First-principles data

WC run on Sc2GaN3 in Immm, orthorhombic, (010) surface plane, 8.9 Å thick layer finished: calculated bandgap energy = 0.88 eV
DFT-PBE run on GaY2N3 in P3m1, trigonal finished: calculated maximum gap around the Fermi energy = 1.020 eV, calculated electronic gap between occupied and empty levels = 1.020 eV
CHGNet 0.3.0 (machine-learned potential) run on NaSi2N3 in Cmc21 finished: volume per atom = 10.8 Å3/atom [lab value: volume 10.59 Å³/atom (293 K, diffraction)]
AM05 run on RhAl5 in Amm2, orthorhombic, neutral rhodium vacancy defect (VRh), simulation box of 36 atoms finished: density of states within about 0.4 eV of the Fermi energy = 0.411 states/eV per atom
PBE0@PBE run on Rb2LiRhCl6 in P-3m1, trigonal, (10-10) surface plane, 17.9 Å thick layer finished: calculated bandgap energy = 4.13 eV
DFT-PBEsol run on zinc-blende InP in F-43m, cubic, (110) surface plane, 4.2 Å thick layer finished: ionization energy = 5.38 eV [lab value: ionisation energy 5.69 eV ((110) face, photothreshold)]
DFT-r2SCAN run on ScCd3 in P63/mmc, hexagonal, neutral scandium vacancy defect (VSc), simulation box of 24 atoms finished: average nearest-neighbor outward relaxation at the defect site = -0.069 Å, maximum displacement of a host atom from its unrelaxed position = 0.097 Å
r²SCAN+rVV10 run on ordered Ta0.5Nb0.5N in Imm2, orthorhombic, neutral tantalum vacancy defect (VTa), simulation box of 32 atoms finished: density of states within about 0.4 eV of the Fermi energy = 0.194 states/eV per atom
DFT-PBEsol run on Hf4C3N in Pm-3m, cubic, neutral carbon vacancy defect (VC), supercell size: 32 atoms, reference: pure elements (remark: doubtful: it includes the strain energy of another functional's geometry) finished: defect formation enthalpy ΔHf = 1.54 eV
DFT-PBEsol run on Zr2Ag in I4/mmm, tetragonal, (001) surface plane, 17.9 Å thick layer finished: nearest-neighbor distance averaged over all atoms = 2.968 Å, film thickness measured between the outermost atomic centers = 15.62 Å, minimum distance between any two atoms = 2.948 Å
DFT (LDA) run on BaAg2TiS4 in I222, orthorhombic finished: GH = 15.58 GPa, E_Hill = 42.47 GPa, Hill-averaged Poisson ratio = 0.363, longitudinal sound speed in the polycrystalline material = 3.816 km/s, polycrystalline transverse sound velocity = 1.767 km/s, Debye temperature ΘD from the average sound velocity = 211.4 K
DFT (LDA) run on InBP2 in R3m, rhombohedral, (11-20) surface plane, 3.6 Å thick layer (remark: doubtful: it includes the strain energy of another functional's geometry) finished: surface energy = 0.35 J/m2